Simulation summary

Task: estimate the LDA result for TiSn2SSe5 [P3m1] (+1.5% uniaxial strain along [11-20]).
Answer: V/N 23 A^3/atom

Q: What does r2SCAN give for trigonal Hf2N2S [P-3m1]?
A: The V/N is 14 A^3/atom.

Experiment gives TiAg (P4/mmm) a volume of 17.17 Å³/atom (diffraction).
Q: What does EAM (force field) give for B11 TiAg [P4/nmm]?
A: The V/N is 18 A^3/atom.

Q: What does PBE give for tetragonal Cr4NiP [P4/mcc]?
A: The V/N is 12 A^3/atom.

Q: What does PBEsol give for Ba3ZrSn2O9 [P4/mmm] (at 2 GPa)?
A: The V/N is 14 A^3/atom.

Q: What does PET-OMAD-S (machine-learned potential) give for orthorhombic GaAl5As6 [Pmm2] (uniaxial strain ∥ [010]: -1%)?
A: The V/N is 23 A^3/atom.

Task: estimate the PET-MAD-S 1.6 (machine-learned potential) result for monoclinic Hf3NbC2N2 [Cm] (uniaxial strain ∥ [001]: -3%).
Answer: V/N 12 A^3/atom

Q: What does LDA give for orthorhombic ordered PdGe0.5Si0.5 [Pmn2_1]?
A: The V/N is 15 A^3/atom.

Q: What does PBEsol give for CsCl-type YCu?
A: The V/N is 20 A^3/atom.

Q: What does LDA give for rhombohedral ordered In0.8Al0.2P0.4Sb0.6 [R3m]?
A: The V/N is 29 A^3/atom.

Q: What does PBE give for trigonal Sr2CaO3 [P-3m1] (-1.2% (0001) biaxial strain)?
A: The V/N is 16 A^3/atom.

Measurements on unstrained Fe (Im-3m) find a volume of 11.78 Å³/atom (298 K, diffraction).
Task: estimate the EAM (force field) result for tetragonal iron [I4/mmm] (+1.6% (001) biaxial strain) (remark: doubtful: it relaxed to a cell whose proportions differ from the given one's by over 8%).
Answer: V/N 11 A^3/atom

Q: What does PBE give for tetragonal Fe2Co3 [I4/mmm]?
A: The V/N is 11 A^3/atom.

Task: estimate the PBE result for Pb2HfTiO6 [Fm-3m].
Answer: V/N 13 A^3/atom

Q: What does SevenNet-l3i5 (machine-learned potential) give for Ga3AlAs4 [Pmm2]?
A: The V/N is 24 A^3/atom.

In experiments on Ag (P63/mmc), the volume is 17.81 Å³/atom (diffraction).
Q: What does PBEsol give for hcp Ag [P63/mmc]?
A: The V/N is 17 A^3/atom.

Task: estimate the PBEsol result for SnSi6C7 [R3m] (-1.5% uniaxial strain along [1-100]).
Answer: V/N 11 A^3/atom

Task: estimate the PBEsol result for SiGa [P63mc] (at 2 GPa).
Answer: V/N 20 A^3/atom

In experiments on unstrained Cr3B4 (Immm), the volume is 8.20 Å³/atom (diffraction).
Q: What does PET-MAD-S 1.6 (machine-learned potential) give for orthorhombic Cr3B4 [Immm] (+3% (100) biaxial strain)?
A: The V/N is 8 A^3/atom.

Q: What does PBE+U give for CsTlCoO2 [Cccm]?
A: The V/N is 20 A^3/atom.

Q: What does PBEsol give for KAlRu2O6 [Imm2] (-1% biaxial strain in the (001) plane)?
A: The V/N is 11 A^3/atom.

Q: What does rev-vdW-DF2 give for monoclinic ordered Sn0.25Ge0.75S [Pm]?
A: The V/N is 22 A^3/atom.

Q: What does PBEsol give for hexagonal Ta2NbN3 [P-62m] (uniaxial strain ∥ [0001]: +1%)?
A: The V/N is 11 A^3/atom.

Task: estimate the PBE result for GeWO5 [Amm2].
Answer: V/N 13 A^3/atom

Task: estimate the LDA result for GaTa [Cmmm].
Answer: V/N 16 A^3/atom

As measured, unstrained CdS (P63mc) has a volume of 25.12 Å³/atom (diffraction).
Q: What does Stillinger-Weber (force field) give for hexagonal cadmium sulfide (uniaxial strain ∥ [0001]: +2.4%)?
A: The V/N is 25 A^3/atom.

Q: What does MACE-MPA-0 (machine-learned potential) give for tetragonal ordered Mg0.5Cd0.5Te [P-4m2]?
A: The V/N is 36 A^3/atom.

Q: What does PBE+D3(BJ) give for Ga2Al2As3Bi [Pm] (-1% uniaxial strain along [100])?
A: The V/N is 25 A^3/atom.

Experimentally, Fe3Sn (P63/mmc) has a volume of 13.98 Å³/atom (diffraction).
Q: What does BLYP give for hexagonal Fe3Sn [P6_3/mmc] (spin-paired calculation)?
A: The V/N is 14 A^3/atom.

Q: What does PBE give for tetragonal ordered PbZr0.5Ti0.5O3 [P4/mmm]?
A: The V/N is 14 A^3/atom.

Task: estimate the PBEsol result for trigonal MgCd2PAs [P3m1] (uniaxial strain ∥ [11-20]: +1.2%).
Answer: V/N 21 A^3/atom

Q: What does EAM (force field) give for monoclinic Fe2Co2Ni [C2/m] (external pressure of 2.5 GPa)?
A: The V/N is 11 A^3/atom.